Calculated properties

Q: What does WC give for w-boron nitride (space group P63mc, hexagonal) (at 7.5 GPa)?
A: The conduction-band effective mass is 0.40 m_e.

Task: estimate the LDA result for KYTe2 (space group R-3m, rhombohedral).
Answer: conduction-band effective mass 0.40 m_e

Task: estimate the PBEsol+D3(BJ) result for rhombohedral sodium azide (+3% uniaxial strain along [11-20], other dimensions held).
Answer: conduction-band effective mass 1.47 m_e

Q: What does LDA give for gamma-copper iodide (space group F-43m, cubic)?
A: The conduction-band effective mass is 0.14 m_e.
As measured, it has an electron mass of 0.33 m_e.

Q: What does PBE+D3(BJ) give for MgZn3Se4 (space group I-42m, tetragonal)?
A: The conduction-band effective mass is 0.13 m_e.

Task: estimate the GLLB-SC result for alpha-alane (at 15 GPa).
Answer: conduction-band effective mass 0.37 m_e

Q: What does LDA give for cubic boron arsenide (+4.5% uniaxial strain along [111], other dimensions held)?
A: The conduction-band effective mass is 0.32 m_e.

Task: estimate the GLLB-SC result for ZnTe (zinc telluride).
Answer: conduction-band effective mass 0.11 m_e
As measured, ZnTe (F-43m) has an electron mass of 0.13 m_e.

Task: estimate the LDA result for VCoSi (space group F-43m, cubic).
Answer: conduction-band effective mass 0.30 m_e

Q: What does r2SCAN give for BeZnSe2 (space group R3m, rhombohedral) (+1.5% biaxial strain in the (0001) plane, other dimensions held)?
A: The conduction-band effective mass is 0.17 m_e.

Task: estimate the PBE result for perovskite KZnF3 (space group Pm-3m).
Answer: conduction-band effective mass 0.45 m_e

Q: What does r2SCAN give for defect chalcopyrite cadmium aluminum selenide?
A: The conduction-band effective mass is 0.21 m_e.

Task: estimate the LDA result for InAlN2 (space group R3m, rhombohedral).
Answer: conduction-band effective mass 0.15 m_e

Q: What does PBE give for Mg4H3F5 (space group Imm2, orthorhombic)?
A: The conduction-band effective mass is 0.66 m_e.

Q: What does LDA give for Al4As3Sb (space group I-42m, tetragonal)?
A: The conduction-band effective mass is 0.20 m_e.

Task: estimate the GLLB-SC result for BaAlSiH (space group P3m1, trigonal).
Answer: conduction-band effective mass 0.37 m_e

Q: What does PBE give for wurtzite SiGe (-0.8% biaxial strain in the (0001) plane)?
A: The conduction-band effective mass is 0.26 m_e.

Task: estimate the r2SCAN result for GaAlN2 (space group R-3m) (on the lattice of InAlN2).
Answer: conduction-band effective mass 0.29 m_e

Q: What does PBEsol give for AlAs (aluminum arsenide) (-1% biaxial strain in the (111) plane)?
A: The conduction-band effective mass is 0.31 m_e.
In the lab, unstrained AlAs (F-43m) shows an electron mass of 0.71 m_e (low temperature).

Q: What does PBE+D3(BJ) give for CdTe (cadmium telluride) (+0.5% biaxial strain in the (001) plane)?
A: The conduction-band effective mass is 0.06 m_e.
Experimentally, unstrained CdTe (F-43m) has an electron mass of 0.11 m_e (298 K).

Task: estimate the LDA result for YAlN2 (space group P3m1) (-1% biaxial strain in the (0001) plane).
Answer: conduction-band effective mass 0.27 m_e

Task: estimate the PBEsol result for Cu2InGaO4 (space group R-3m, rhombohedral).
Answer: conduction-band effective mass 0.47 m_e

Task: estimate the PBEsol result for AgHF2 (silver bifluoride) (space group R-3m, rhombohedral).
Answer: conduction-band effective mass 0.55 m_e

Q: What does WC+SOC give for NaCl-type calcium selenide (at 1.5 GPa)?
A: The conduction-band effective mass is 0.36 m_e.